Simulation summary

compound, symmetry, case, functional, remark, result
Sr₃GaN₃, No. 176, "gap: HSE06, wavelength: 589, thickness: 500", "r2SCAN with independent particles and HSE06's gap, at long wavelengths", -, long-wave refractive index by independent particles 2.41; long-wave birefringence by independent particles 0.425
magnesium pyrosulfate, No. 2, -, r²SCAN, -, energy of formation -1.79 eV/atom
laitakarite (Bi₄Se₃), -, -, r2SCAN+rVV10, -, energy of formation -0.31 eV/atom
NdMg₅Ni(010) surface, No. 63, nonmagnetic calculation, GGA-PBEsol, -, surface energy 0.97 J/m2
ZrSn₂(101̄1) surface, No. 180, -, r²SCAN, -, work function 4.31 eV
hexagonal terbium manganite(112̄0) surface, -, -, r²SCAN, -, surface energy 0.87 J/m2
Sc₂Zr₅O₁₃, No. 146, -, r²SCAN, -, electronic permittivity by r2SCAN 4.89
BaMg₂O₃, No. 36, -, "a hybrid's calculation of manganese's light (HSE06 ΔSCF on r2SCAN+U's structure, scaled to measurement)", -, energy of Mn²⁺'s emission 2.155 eV
TbBiO₂Cl₂, No. 129, -, r2SCAN+rVV10, -, volume 17.6 Å³/atom
NaGdI₄, No. 13, -, r²SCAN, -, shear modulus 7 GPa; Young's modulus 17 GPa
RbMo3Te3, P63/m, -, r2SCAN+rVV10, -, elongation of the equilibrium shape 3.31; flatness of the equilibrium shape 1; mean surface energy of the equilibrium shape 0.375 J/m²; formation energy of a 5 nm particle -0.488 eV per atom; sphericity of the equilibrium shape 0.79
EuPd₂Al, No. 62, -, r²SCAN, -, density 8.36 g/cm³; energy above competing phases 42 meV/atom; cohesive energy 4.29 eV/atom; states at Fermi level 0.71 per eV per atom
Ag₈Zn₄Sc₃MoF₂₈, No. 6, -, r²SCAN, the magnetic order is undecided, largest atomic moment 1.70 μB; magnetisation 0.06 T; lead of parallel spins over the best other order 0.0 meV per magnetic atom
ScCu₃, No. 221, -, r²SCAN, -, shear modulus 38 GPa; Young's modulus 102 GPa
Er₃OS₂F₃(010) surface, No. 9, -, r²SCAN, -, surface energy 0.51 J/m2
K₃GeTe₃, No. 15, -, r2SCAN+rVV10, -, net moment 0.00 μB/atom
CaTi₃O₇, No. 62, -, r2SCAN+U, -, calculated band gap 3.56 eV
Mg₂TeSe, No. 160, interstitial lithium, a hydrogen-like model (on r2SCAN+rVV10's band mass), a hydrogen-like estimate, "defect's donor level, below the conduction-band bottom 0.06 eV; defect's deepest level, from the nearer band edge 0.06 eV"
SrICl, No. 62, -, G0W0@r2SCAN (with r2SCAN's spin-orbit coupling added), -, calculated least direct gap by G0W0 with spin-orbit coupling 5.91 eV; calculated excess of the least direct gap over the band gap by G0W0 with spin-orbit coupling 0.00 eV
V₅Sb₄(110) surface, No. 87, -, r²SCAN, -, surface energy 0.55 J/m2
bixbyite-type Zr₂ON₂, No. 73, neutral nitrogen vacancy defect, r²SCAN, unsure, change of the net moment by a vacancy 0.00 μB
Mn₁₃Ge₂, No. 2, -, r2SCAN+rVV10, -, elongation of the equilibrium shape 1.08; flatness of the equilibrium shape 1.124; share of the equilibrium shape on its main form of face 27 %; mean surface energy of the equilibrium shape 1.66 J/m²; formation energy of a 5 nm particle 0.146 eV per atom
NdVO₃, No. 11, -, r2SCAN+U, 4f levels left out, calculated least direct gap 1.37 eV; calculated band gap with spin-orbit coupling 1.36 eV
α-PbO2-type tin dioxide, No. 60, interstitial cobalt, "the study of a defect (r2SCAN, against HSE06's band edges, with one trapped carrier's self-interaction removed)", -, "defect's formation energy in mid-gap, under the growth that favours it -1.71 eV; interstitial's formation energy in mid-gap, from its element -1.71 eV"
ZrTi2Ge, P42/n, (210) surface, r2SCAN+rVV10, -, work function 3.96 eV
Sr₃AgSn₃, No. 12, -, GGA-PBEsol, -, energy of formation -0.65 eV/atom
YTe₂S, No. 63, -, r2SCAN+D4, -, depth of a free layer's highest filled level below the vacuum's 4.63 eV; step in the vacuum level across a free layer 0.00 eV; calculated excess of a free layer's band gap over the crystal's 0.00 eV; net moment of a free layer 0 μB per nm²; exfoliation energy 21.1 meV/Å²
TcPt₈, No. 139, -, r²SCAN, -, elongation of the equilibrium shape 1.09; flatness of the equilibrium shape 1; share of the equilibrium shape on its main form of face 49.8 %; mean surface energy of the equilibrium shape 1.87 J/m²; formation energy of a 5 nm particle 0.150 eV per atom; sphericity of the equilibrium shape 0.94
LiLa2MoO6, P21/c, -, r2SCANh, the magnetic order is undecided, net moment 0.10 μB/atom
AgBi₂F₁₂(100) surface, No. 2, -, r2SCAN+D4, -, surface energy 0.20 J/m2
In₂Ti₅N₃(0001) surface, No. 166, -, RPBE, "on the Ti side of (0001), nearest to Ti", barrier to splitting gaseous N2 in RPBE 0.03 eV
OsSn, No. 198, -, "the study of doping limits (r2SCAN, against HSE06's band edges)", -, n-type doping limit below the conduction-band bottom 1.13 eV; p-type doping limit above the valence-band top -1.11 eV